First-principles data

HSE06 gives GaSc3N4 (Pmmm) a calculated smallest direct gap of 1.569 eV. r²SCAN+D3(BJ) predicts that Al3InP4 (P-43m) has a calculated smallest direct gap of 2.057 eV. HSE06 predicts that SnMoS2Se2 (P-6m2) (remark: doubtful: the step to a band edge, which was taken from another method's bands, may not hold here) has a calculated smallest direct gap of 1.500 eV. HSE06+D4 gives ilmenite-type O₃SiZn (R-3, no. 148) a calculated smallest direct gap of 5.706 eV. rev-vdW-DF2 predicts that F₂S₂SiSn (Pmn2₁, no. 31) has a calculated smallest direct gap of 1.744 eV. PBEsol predicts that Cd₂O₆SnTi (R3, no. 146) has a calculated smallest direct gap of 2.328 eV. r²SCAN+rVV10 gives ordered WS₀.₇₅Se₁.₂₅ (Cm, no. 8) (Cm site ordering, fraction of unlike pairs = 45%) a calculated smallest direct gap of 1.457 eV. HSE06@PBE gives GaAlSb2 (Pmc21) (+1.8% shear strain between [100] and [010]) a calculated smallest direct gap of 0.916 eV. PBEsol+D3(BJ) gives ordered MgS₀.₅Se₀.₅ (R-3m, no. 166) (+2.4% (11-20) biaxial strain, out-of-plane dimension fixed) a calculated smallest direct gap of 2.500 eV. GW (G0W0@PBE) predicts that half-Heusler PdSnZr (-0.75% (111) biaxial strain) has a calculated smallest direct gap of 1.524 eV. HSE06@PBE predicts that ordered In₀.₅Ga₀.₅Se (P3m1, no. 156) has a calculated smallest direct gap of 0.966 eV. PBEsol predicts that Hf₂N₈Si₃Zr (P1, no. 1) (-2% (010) biaxial strain) has a calculated smallest direct gap of 2.678 eV. GW (G0W0@PBE) predicts that MoSSe (P-6m2) (remark: doubtful) has a calculated smallest direct gap of 1.285 eV. vdW-DF-cx predicts that tetragonal BaO2 (I4/mmm) has a calculated smallest direct gap of 2.324 eV. PBE predicts that cubic BaCl₂ (Fm-3m, no. 225) (+0.75% [001] uniaxial strain) has a calculated smallest direct gap of 5.617 eV. GLLB-SC predicts that cubic O₃PbTi (Pm-3m, no. 221) (optimization started from an orthorhombic Pmmm cell) has a calculated smallest direct gap of 3.039 eV. RPBE gives MgSe₂Te₃Zn₄ (I-4m2, no. 119) a calculated smallest direct gap of 1.169 eV. PBEsol predicts that NaLiC2 (C2/c) has a calculated smallest direct gap of 3.416 eV. r²SCAN predicts that GeO₈Si₂Sn (Pm, no. 6) (-1.5% (100) biaxial strain) has a calculated smallest direct gap of 3.373 eV. HSE06@PBE gives MgO₃Zn₂ (Imm2, no. 44) (uniaxial ε_[001] = +2.4%, ε⊥ = 0) a calculated smallest direct gap of 3.164 eV. Experiment gives MgO3Zn2 (alloy, P63mc) a band gap of 3.99 eV (film, optical transmission). PBEsol predicts that InN₄Sc₂Y (I-4m2, no. 119) (-0.75% (001) biaxial strain) has a calculated smallest direct gap of 0.663 eV. PBE predicts that InGa2N3 (Cm) has a calculated smallest direct gap of 0.791 eV. PBE gives CuIn₂LiSe₄ (I-4, no. 82) a calculated smallest direct gap of 0.464 eV. In the lab, CuIn2LiSe4 (alloy, I-42d) shows a band gap of 1.5 eV. PBE predicts that PbGeC2 (P-4m2) (+2% uniaxial strain along [110]) has a calculated smallest direct gap of 0.309 eV. GW (G0W0@PBE) predicts that α-AlLiO₂ (-1.5% [0001] uniaxial strain) has a calculated smallest direct gap of 9.125 eV. HSE06@PBE predicts that CGa₂S (R3m, no. 160) (+2% [0001] uniaxial strain) has a calculated smallest direct gap of 2.014 eV. r²SCAN predicts that Ge (Cmcm, no. 63) has a calculated smallest direct gap of 0.507 eV. HSE06@PBE predicts that rutile O₂Sn has a calculated smallest direct gap of 2.344 eV. In the lab, it shows a band gap of 3.6 eV (bulk). PBE gives O₄SiZr (Imm2, no. 44) (+2.4% [100]/[001] shear strain) a calculated smallest direct gap of 4.872 eV. HSE06@PBE predicts that GeO₂Pb (P4/nmm, no. 129) has a calculated smallest direct gap of 2.401 eV. SCAN gives AlInO₃ (R3c, no. 161) a calculated smallest direct gap of 3.065 eV. PBE predicts that Tl2LiInCl6 (P-3m1) (+2% uniaxial strain along [0001], other dimensions held) has a calculated smallest direct gap of 3.589 eV.